{"compound": "tetragonal Zn₃FeLu₄", "space_group": "P4/mmm, No. 123", "method": "PBEsol", "lowest optical phonon at the zone centre (negative if imaginary) [cm⁻¹]": 48.53}
{"compound": "tetragonal BiAuOSe", "space_group": "P4/nmm, No. 129", "method": "HSE06", "calculated smallest direct gap [eV]": 0.999}
{"compound": "tetragonal FeGe₂", "space_group": "P4/mmm, No. 123", "system": "FM", "method": "AM05", "density of states within about 0.4 eV of the Fermi level [states/eV per atom]": 0.578, "spin polarisation near the Fermi level [%]": 12.09, "largest spin moment on one atom [μB]": 0.153, "experiment": "FeGe2 (I4/mcm): ordered moment 1.2 μB (for Fe)"}
{"compound": "trigonal PtOsBaO₆", "space_group": "P3̄1c, No. 163", "method": "HSE06", "net magnetic moment [μB/atom]": 0.2}
{"compound": "trigonal Sn₄Ge₂S₃Te₃", "space_group": "P3m1, No. 156", "method": "mBEEF", "remark": "doubtful: it includes the strain energy of another functional's geometry", "formation energy [eV/atom]": -0.2}
{"compound": "Pd4Ag2Au", "space_group": "Immm", "method": "r²SCAN", "calculated band gap [eV]": 0.0}
{"compound": "trigonal ScAgSe₂", "space_group": "P3m1, No. 156", "method": "r²SCAN", "elastic Debye temperature [K]": 209.2}
{"compound": "rhombohedral NbZr₄CN₄", "space_group": "R3m, No. 160", "system": "+1.2% isotropic strain within the (0001) plane", "method": "r²SCAN", "volume [Å³/atom]": 12}
{"compound": "monoclinic Zr₂SOH₂Br₂", "space_group": "Pm, No. 6", "system": "strained +1.2% in shear between [100] and [010]", "method": "optB88-vdW", "calculated band gap [eV]": 2.3}
{"compound": "IrCo2RuSi4", "space_group": "Pmmm", "method": "r²SCAN", "density of states within about 0.2 eV of the Fermi level [states/eV per atom]": 0.379}
{"compound": "Ca2Al2Se3Te2", "space_group": "P-3m1", "method": "HSE06+D3", "calculated smallest direct gap [eV]": 2.637}
{"compound": "triclinic ordered Cs₂Sr₀.₅Ca₀.₅MgBi₂", "space_group": "P1, No. 1", "method": "r²SCAN", "volume [Å³/atom]": 43}